Simulation summary

[r2SCAN, of the electrons alone] Li2ZnSi4 (space group I-4): n = 4.065, optical birefringence = 0.001
[r²SCAN] Sr3Cu4As4 (space group Immm): cell volume per atom = 19.8 Å^3/atom
[r²SCAN] Hf2Ta4B13 (space group Cmmm), no spin: volumetric mass density = 11.42 g/cm³, cohesive energy per atom = 7.26 eV per atom, DOS at the Fermi level = 0.23 per eV per atom
[r2SCAN+rVV10] Na2RuNbO6 (space group P2_1/c): maximum local magnetic moment = 1.43 Bohr magnetons, μ_0M = 0.00 T, magnetic energy difference ΔE = E_other − E_FM (lowest-energy other order) = -135 meV per magnetic atom
[r2SCAN+U] Ag2Ni2TiO5 (space group Pm): magnetic moment = 0.00 Bohr magnetons per atom
[PBE] Sc3CdN (space group Pm-3m): volumetric mass density = 4.85 g/cm³, cohesive energy per atom = 4.66 eV per atom, DOS at the Fermi level = 0.35 per eV per atom
[PBEsol+DMFT at 600 K with J = 1 eV and a fixed double counting, paramagnetic] TaMn (space group Pm-3m), j: 1.0, double counting: fixed, kelvin: 600: charge gap of the paramagnetic DMFT solution = 0.0 eV, DFT+DMFT mass enhancement factor = 1.2, electronic specific heat coefficient γ per formula unit from dynamical mean-field theory = 1.6 mJ/(mol K²), largest long-time local moment (z component, paramagnetic DMFT) = 0.1 Bohr magnetons, largest instantaneous local magnetic moment along one axis from DMFT = 1.91 Bohr magnetons
[r²SCAN] NaAg2TaTe4 (space group P-42m): cell volume per atom = 39.3 Å^3/atom
[HSE06] Y2Zn3N4 (space group P3m1): theoretical bandgap = 1.99 eV
[r2SCAN+U] AgCuNiF6 (space group R3): magnetic moment = 0.00 Bohr magnetons per atom
[r²SCAN] KSeO3 (space group P2_1/m): magnetic moment = 0.00 Bohr magnetons per atom
[r²SCAN] Mn4FeIr (space group P4mm): magnetic moment = 0.51 Bohr magnetons per atom
[r²SCAN] Ca2NiIrO6 (space group C2/m): maximum local magnetic moment = 1.58 Bohr magnetons, μ_0M = 0.00 T
[PBE] Sr2GeS4 (space group P2_1): formation enthalpy = -1.42 eV per atom
[HSE06] CuAsSe (space group Cmc21): theoretical bandgap = 0.33 eV
[r2SCAN+rVV10] N2S3Cl2 (chlorothiodithiazyl chloride) (space group P2_1): formation enthalpy = 0.16 eV per atom
[PBE] CoCrF6 (space group R-3): formation enthalpy = -2.24 eV per atom
[r2SCAN+U] CoO (space group Cmc21): volumetric mass density = 5.24 g/cm³, E_compound − E_competing phases = 6 meV/atom [experimental value: CoO (rock salt, Fm-3m): density = 6.394 g/cm³ (295 K, X-ray density)]
[PBE] GeO2 (germanium oxide) (space group I-4m2): magnetic moment = 0.00 Bohr magnetons per atom
[r²SCAN] Ti2Cu2Be15 (space group R-3m): formation enthalpy = -0.20 eV per atom
[r²SCAN] LuPt2Al (space group P6_3/mmc): formation enthalpy = -1.27 eV per atom
[r2SCAN+U] Ba2CrOsO6 (space group P-3m1): formation enthalpy = -2.39 eV per atom
[r²SCAN] La3NF6 (space group Imm2): magnetic moment = 0.00 Bohr magnetons per atom
[r2SCAN+rVV10] MnTe (space group Pnma): cell volume per atom = 29.8 Å^3/atom [experimental value: MnTe (P63/mmc): volume = 25.25 Å³/atom (diffraction)]
[r²SCAN] Li6PdBr8 (space group Pmmm): formation enthalpy = -1.44 eV per atom
[r2SCAN+U] CrF2 (chromium difluoride) (space group Immm) (remark: the magnetic order is undecided): magnetic moment = 0.00 Bohr magnetons per atom
[r²SCAN] LiTi2N3 (space group C2/m): cell volume per atom = 9.3 Å^3/atom
[PBE] Ti5Ga3 (space group I4/mcm): volumetric mass density = 5.68 g/cm³, E_compound − E_competing phases = -10 meV/atom, cohesive energy per atom = 4.71 eV per atom, DOS at the Fermi level = 0.98 per eV per atom
[r²SCAN] MnCo2B (space group Pnma): volumetric mass density = 7.82 g/cm³, E_compound − E_competing phases = 16 meV/atom, cohesive energy per atom = 4.98 eV per atom, DOS at the Fermi level = 0.41 per eV per atom
[r2SCAN+rVV10] β-OsP4 (space group P-1): magnetic moment = 0.00 Bohr magnetons per atom
[r²SCAN] Gd2AgO4 (space group Cmce): magnetic moment = 0.00 Bohr magnetons per atom
[r2SCAN+rVV10] KFeI4 (space group I222): formation enthalpy = -0.78 eV per atom